crystal	symmetry	case	functional	theoretical electronic band gap [eV]	experimental value
monoclinic ScBiSb2Se2Te4	Pm	-	DD-RSH-CAM	0.92	-
rhombohedral LaLiSTe	R-3m	-	HSE12s	2.82	-
SrPdRuGe2	I-4m2	-	DFT-HSE06	0.00	-
rhombohedral RaSrBr4	R-3m	+1% biaxial strain in the (0001) plane	DFT-HSE06	5.21	-
tetragonal Ag2SeI4	I4/m	-	EV93	1.66	-
tetragonal Rb2NaIrCl6	I4/m	-	SCAN0	4.31	-
tetragonal Al2Ru	P4/mmm	-	DFT-HSE06	0.00	Al2Ru (Fddd): band gap = 0.3 eV (polycrystal, 95% dense, Arrhenius fit of resistivity above 500 K)
TaMoCoPt	Pmmm	-	MN12-SX	0.00	-